## ε-tellurium tetraiodide
GGA-PBEsol results
V/N: 41.1 Å^3/atom

## sillenite bismuth silicon oxide
HSE06 results
V/N: 15.9 Å^3/atom
experiment: volume 15.63 Å³/atom (diffraction)